First-principles data

ordered In0.5Ga0.5Se (R3m, #160) | HSE06 | calculated energy band gap 1.3 eV
Zn2Sn2GeO8 (C2/m, #12), on the lattice of Cd2Sn2GeO8 | PBEsol | calculated energy band gap 0.7 eV
ordered W0.5Mo0.5S0.5Se1.5 (P3m1, #156), +3% biaxial strain in the (0001) plane | TASK | calculated energy band gap 0.3 eV
Cd2HgS2Se (P3m1, #156), +0.8% biaxial strain in the (0001) plane | HSE06 | calculated energy band gap 0.9 eV
HfZr2GeO8 (Pmm2) | HSE06 | calculated energy band gap 2.3 eV
TiSiC2 (P6_3mc, #186) | TPSS | calculated energy band gap 1.0 eV
TlMgLaMoO6 (F-43m) | vdW-DF-cx | calculated energy band gap 1.1 eV
VMnAl2B2 (Amm2, #38), +2% biaxial strain in the (001) plane | LDA | calculated energy band gap 0.0 eV
β-quartz silica, +1.5% shear strain between [11-20] and [1-100] | HSE06@PBE | calculated energy band gap 7.4 eV; vs lab value: unstrained SiO2 (amorphous, fused silica): band gap = 9.0 eV (298 K)
Zr2N2S (P6_3/mmc, #194), +3% uniaxial strain along [1-100], other dimensions held | HSE06@PBE | calculated energy band gap 1.7 eV; vs lab value: Zr2N2S (P63/mmc): optical gap = 2.9 eV (film, nanostructure, 99 nm, ellipsometry)
BaAg2ZrTe4 (Cmm2, #35) | HSE03 | calculated energy band gap 1.8 eV
ordered Sr0.5Ca0.5HfO3 (I-42m, #121), -3.6% biaxial strain in the (001) plane, other dimensions held | PBE | calculated energy band gap 4.3 eV